Task: estimate the r2SCAN+D3(BJ) result for Bi2Te3-type indium(III) telluride (space group R-3m) (+4.5% strain along the [11-20] axis, no transverse cell relaxation).
Answer: density of states N(E) averaged over approximately E_F ± 0.2 eV 0.239 states/eV per atom, energy relative to the unstrained structure 13.69 meV per atom and uniaxial stress (+ tensile, − compressive) 2.959 GPa

Task: estimate the GGA-PBEsol result for GaAlPN (space group Pmm2).
Answer: density of states N(E) averaged over approximately E_F ± 0.2 eV 0.096 states/eV per atom, polycrystalline shear modulus in the Voigt-Reuss-Hill approximation 64.43 GPa, polycrystalline Young's modulus (Hill) 164.2 GPa, ν (Hill average) 0.275, estimated Vickers hardness (empirical correlation) 9.728 GPa and polycrystalline longitudinal sound velocity 7.288 km s⁻¹

Task: estimate the vdW-DF-cx result for the Mg-La-Pt-Au compound MgLaPtAu (space group R3m).
Answer: volume per atom 22.0 A^3/atom

Q: What does r2SCAN+D3(BJ)-ATM give for Ti2BN (space group Cmcm)?
A: The volume per atom is 10.0 A^3/atom.

Task: estimate the HSE result for TeSO6 (space group R-3) (on the lattice of TeSeO6).
Answer: calculated electronic band gap 2.23 eV

Q: What does r²SCAN give for the Mn-Co-Ga compound Mn2CoGa (space group F-43m) (+1.2% isotropic strain within the (001) plane)?
A: The lowest Γ-point phonon frequency excluding acoustic modes (imaginary reported as negative) is 169.4 cm-1.

Task: estimate the PBEsol+U result for silver zinc phosphate (AgZnPO4) (space group I-4).
Answer: volume per atom 14.1 A^3/atom
In the lab, AgZnPO4 (P21/c) shows a volume of 14.08 Å³/atom (296 K, diffraction).

Q: What does mBJ give for Mg2Hg2Te3Se (space group Fmm2)?
A: The calculated electronic band gap is 1.32 eV.

Q: What does PET-OMAD-S (machine-learned potential) give for the Ru-Pt compound RuPt (space group P4/mmm)?
A: The volume per atom is 14.1 A^3/atom.

Task: estimate the PET-OMAD-S (machine-learned potential) result for TiGeO4 (space group I-4m2).
Answer: compression modulus 189 GPa

Task: estimate the GGA-PBEsol result for Pb2SnSeTe2 (space group Imm2).
Answer: formation energy -0.39 eV per atom

Q: What does r²SCAN give for titanium niobium vanadium nitride (TiNbVN3) (space group Cm)?
A: The average distance from the Ti site to its 6 nearest neighbors is 2.148 Å.